r²SCAN gives Ba$_8$Hf$_7$TiO$_{24}$ [Pm$\bar{3}$m, #221] an electronic dielectric permittivity ε$_{el}$ (r2SCAN meta-GGA) of 4.50.
r²SCAN gives CaV$_4$O$_{11}$ [Cmcm, #63] an electronic dielectric permittivity ε$_{el}$ (r2SCAN meta-GGA) of 3.87.
r²SCAN gives BaCaMgWN4 [P21/c] an electronic dielectric permittivity ε$_{el}$ (r2SCAN meta-GGA) of 5.19.
r²SCAN predicts that IrBO$_3$ [R$\bar{3}$c, #167] has an electronic dielectric permittivity ε$_{el}$ (r2SCAN meta-GGA) of 6.04.
r²SCAN gives ScAl(BO3)2 [R-3] an electronic dielectric permittivity ε$_{el}$ (r2SCAN meta-GGA) of 3.37.
r²SCAN gives VOF$_3$ [P$\bar{4}$2$_1$m, #113] an electronic dielectric permittivity ε$_{el}$ (r2SCAN meta-GGA) of 2.61.
r²SCAN predicts that GaSi$_4$As [P2$_1$2$_1$2$_1$, #19] has an electronic dielectric permittivity ε$_{el}$ (r2SCAN meta-GGA) of 11.53.
r²SCAN gives Be$_5$Al$_{13}$C$_4$N$_{11}$ [P3m1, #156] an electronic dielectric permittivity ε$_{el}$ (r2SCAN meta-GGA) of 4.85.
r²SCAN gives ErLuH$_2$O$_2$ [P$\bar{4}$m2, #115] an electronic dielectric permittivity ε$_{el}$ (r2SCAN meta-GGA) of 4.50.
r²SCAN predicts that inverse perovskite LiSrH3 [Pm-3m] has an electronic dielectric permittivity ε$_{el}$ (r2SCAN meta-GGA) of 4.29.
r²SCAN predicts that wolframite-type ScNbO4 [P2/c] has an electronic dielectric permittivity ε$_{el}$ (r2SCAN meta-GGA) of 4.98.
r²SCAN predicts that Mg$_4$BeSi$_{10}$O$_{25}$ [P2/c, #13] has an electronic dielectric permittivity ε$_{el}$ (r2SCAN meta-GGA) of 2.23.
r²SCAN gives CsTl3Sn4S6 [P-1] an electronic dielectric permittivity ε$_{el}$ (r2SCAN meta-GGA) of 8.33.
r²SCAN predicts that BeAl$_2$SiN$_4$ [I$\bar{4}$2m, #121] has an electronic dielectric permittivity ε$_{el}$ (r2SCAN meta-GGA) of 4.26.
r²SCAN predicts that Mg$_{30}$CdZnO$_{32}$ [P4/mmm, #123] has an electronic dielectric permittivity ε$_{el}$ (r2SCAN meta-GGA) of 3.11.
r²SCAN gives HgTc$_2$O$_8$ [P$\bar{3}$, #147] an electronic dielectric permittivity ε$_{el}$ (r2SCAN meta-GGA) of 3.50.
r²SCAN gives Ag$_2$In$_2$SeS$_3$ [C2, #5] an electronic dielectric permittivity ε$_{el}$ (r2SCAN meta-GGA) of 7.00.
r²SCAN gives sulvanite-type Cu$_3$TaSe$_4$ [P$\bar{4}$3m, #215] an electronic dielectric permittivity ε$_{el}$ (r2SCAN meta-GGA) of 6.80.
r²SCAN gives CdGa4As2Se4 [C222] an electronic dielectric permittivity ε$_{el}$ (r2SCAN meta-GGA) of 7.97.
r²SCAN gives Zn2SiSe4 [I-4] an electronic dielectric permittivity ε$_{el}$ (r2SCAN meta-GGA) of 6.57.
r²SCAN gives GaAlN$_2$ [Pmn2$_1$, #31] an electronic dielectric permittivity ε$_{el}$ (r2SCAN meta-GGA) of 4.79. Experimentally, Al0.5Ga0.5N (alloy, P63mc) has an electronic permittivity of 4.4 (film, in the basal plane, infrared ellipsometry).
r²SCAN predicts that rutile ZnF2 [P42/mnm] has an electronic dielectric permittivity ε$_{el}$ (r2SCAN meta-GGA) of 2.42.
r²SCAN gives NbTeI [R3m, #160] an electronic dielectric permittivity ε$_{el}$ (r2SCAN meta-GGA) of 13.06.
r²SCAN predicts that TiO2 [Fd-3m] has an electronic dielectric permittivity ε$_{el}$ (r2SCAN meta-GGA) of 2.99. Experimentally, TiO2 (rutile, P42/mnm) has an electronic permittivity of 7.37 (weighted mean over directions).
r²SCAN gives Rh$_2$Zr$_2$O$_7$ [Fd$\bar{3}$m, #227] an electronic dielectric permittivity ε$_{el}$ (r2SCAN meta-GGA) of 7.33.